Simulation summary

formula; space group; case; measured; functional; result
WPd3Cu2; P4/mmm, No. 123; +2% biaxial strain parallel to (001), zero out-of-plane strain; -; r²SCAN; "DOS near EF (about ±0.2 eV) 0.542 states/eV per atom; average in-plane stress (tensile positive) 7.744 GPa"
Sc6ZnS2; P-62m, No. 189; P-62m site ordering, fraction of unlike pairs = 67%; -; PET-OMat-S (machine-learned potential); ΔEf -0.77 eV atom⁻¹
brannerite-type ZnV2O6; -; -1.5% biaxial strain parallel to (010); unstrained ZnV2O6 (C2): volume 11.07 Å³/atom (diffraction); PET-MAD-S 1.6 (machine-learned potential); volume 10.8 A^3/atom
Ti3Rh; Cmcm, No. 63; -; -; GGA-PBEsol; Debye temperature derived from elastic moduli 412.5 K
Li2ThBi2; P-3m1, No. 164; pressurized to 3 GPa; -; SevenNet-0 (machine-learned potential); volume 27.2 A^3/atom
LuZnF5; C2/c; -; -; GGA-PBEsol; volume 14.1 A^3/atom
hexagonal WO3; P6/mmm, No. 191; +1.12% [1-100]/[0001] shear strain; unstrained WO3 (P21/c): smallest direct gap 3.5 eV (direct optical gap, photoelectrochemical); evGW0@PBEsol; calculated minimum direct energy gap 2.356 eV
Al7PAs6; R3m, No. 160; +2% biaxial strain parallel to (0001); -; r²SCAN; "length of lattice vector a 4.071 angstrom; unit-cell parameter c 67.83 angstrom; D_calc 3.424 g/cm3; average distance from each atom to its closest neighbor 2.447 angstrom; shortest Al nearest-neighbour distance 2.374 angstrom; first-shell Al bond distance (max.) 2.483 angstrom"